Computed values

Al2NP [P3m1], +2% biaxial strain in the (0001) plane, other dimensions held by r²SCAN (remark: doubtful: the gap is so narrow that the bands may be crossed or inverted) => computed lowest direct band-gap energy E_dir 0.037 eV
BaAl2TiO6 [P4/mmm], on the lattice of BaAl2HfO6 by LDA => computed lowest direct band-gap energy E_dir 0.810 eV
GeSi2O6 [C2], on the lattice of SnSi2O6 by GGA-PBEsol (remark: doubtful) => computed lowest direct band-gap energy E_dir 4.412 eV
Ni2In-type Rb2S by GW (G₀W₀@LDA) => computed lowest direct band-gap energy E_dir 3.718 eV
Y2InN3 (yttrium indium nitride) [P-3m1] by HSEsol => computed lowest direct band-gap energy E_dir 2.993 eV
Pb5S4Se [R-3m], +1.6% uniaxial strain along [1-100], other dimensions held by GGA-PBE => computed lowest direct band-gap energy E_dir 0.512 eV
ordered Sn0.5Ge0.5S0.25Se0.75 [Pm], +2.4% biaxial strain in the (001) plane, other dimensions held by PBE0 => computed lowest direct band-gap energy E_dir 2.003 eV
A-La2O3, +3% biaxial strain in the (0001) plane by HSE => computed lowest direct band-gap energy E_dir 5.401 eV; vs experimental value: La2O3 (C-form, Ia-3): optical gap = 5.6 eV (film, onset of strong absorption, UV absorption edge)
paraelectric NbLiO3, -3% biaxial strain in the (11-20) plane, other dimensions held by HSE06@PBE => computed lowest direct band-gap energy E_dir 4.588 eV; vs experimental value: unstrained NbLiO3 (R3c): smallest direct gap = 3.8 eV (single crystal, optical absorption)
GeZnO2 [P3m1] by GGA-PBE => computed lowest direct band-gap energy E_dir 0.542 eV
ordered Sn0.5Ge1.5SiN4 [C2] by HSE06@PBE => computed lowest direct band-gap energy E_dir 3.476 eV
ordered Cd0.5Zn0.5Se [P3m1] by GGA-PBEsol => computed lowest direct band-gap energy E_dir 0.627 eV; vs experimental value: Cd0.5Zn0.5Se (alloy, F-43m): band gap = 2.1 eV (experimental value quoted from Adachi's 2009 compilation)
hexagonal Ge2Bi2Te5 [P-3m1], -1.5% biaxial strain in the (0001) plane, other dimensions held by revTPSS => computed lowest direct band-gap energy E_dir 0.699 eV
w-BN [P63mc], +2% uniaxial strain along [0001], other dimensions held by GGA-PBE => computed lowest direct band-gap energy E_dir 7.913 eV; vs experimental value: BN (hexagonal (layered), P63/mmc): smallest direct gap = 6.42 eV (film, 300 K, photocurrent excitation spectroscopy)
PbSrPI [Pmm2], on the lattice of SrPbAsI by HSE06@PBE => computed lowest direct band-gap energy E_dir 1.636 eV
BaSrF2Cl2 [Imma], +1% uniaxial strain along [010] by r²SCAN+D4 => computed lowest direct band-gap energy E_dir 6.236 eV
δ-H3AlO3, +1% biaxial strain in the (001) plane by PBE0@PBE => computed lowest direct band-gap energy E_dir 8.253 eV
PtS2 (platinum sulfide) [P-3m1] by PBE+D3(BJ) (remark: doubtful: the gap is so narrow that the bands may be crossed or inverted) => computed lowest direct band-gap energy E_dir 0.703 eV
WSTe [P63mc] by HSE06@PBE => computed lowest direct band-gap energy E_dir 2.034 eV
KTaO3 (potassium tantalum oxide) [Amm2] by HSE => computed lowest direct band-gap energy E_dir 4.240 eV; vs experimental value: KTaO3 (Pm-3m): smallest direct gap = 4.15 eV (295 K, spectroscopic ellipsometry)
ordered Zr0.5Ti0.5O2 [P2/c], +2% biaxial strain in the (010) plane by GGA-PBEsol => computed lowest direct band-gap energy E_dir 2.868 eV; vs experimental value: unstrained Zr0.5Ti0.5O2 (alloy, Pbcn): band gap = 3.65 eV (diffuse reflectance at room temperature)
ordered In0.25Ga0.75P0.5As0.5 [Pmm2], +1% biaxial strain in the (001) plane, other dimensions held by PBE0@PBE => computed lowest direct band-gap energy E_dir 1.966 eV
In6P5As [Cm], -2% uniaxial strain along [001] by HSE06@PBE => computed lowest direct band-gap energy E_dir 1.139 eV
ordered BaHf0.5Ti0.5O3 [Fm-3m] by GGA-PBE => computed lowest direct band-gap energy E_dir 2.402 eV
Sr2AlTaO6 (strontium aluminum tantalum oxide) [P4/mmm], at 4 GPa by HSE06@PBE => computed lowest direct band-gap energy E_dir 3.509 eV
TaSbO5 [Pm] by GGA-PBE => computed lowest direct band-gap energy E_dir 2.294 eV
wurtzite ZnTe by HSE => computed lowest direct band-gap energy E_dir 2.294 eV; vs experimental value: ZnTe (P63mc): band gap = 2.3 eV (nanostructure, micro-photoluminescence of single nanowires at room temperature)
ordered LiTa0.5Nb0.5O3 [R-3], +3.38% shear strain between [11-20] and [1-100] by HSE06@PBE => computed lowest direct band-gap energy E_dir 4.782 eV
ordered Sn0.5Ge2.5N4 [R-3m] by PW91+SOC => computed lowest direct band-gap energy E_dir 1.542 eV
SrSnO2 (strontium tin oxide) [P21/m], +0.75% shear strain between [001] and [010] by GGA-PBEsol => computed lowest direct band-gap energy E_dir 1.883 eV
SnSi2Ge3 [Imm2], -1% uniaxial strain along [001] by r²SCAN => computed lowest direct band-gap energy E_dir 0.805 eV
α-Si3N4 [P31c] by B3LYP => computed lowest direct band-gap energy E_dir 6.735 eV; vs experimental value: optical gap = 5.6 eV (powder, diffuse reflectance edge)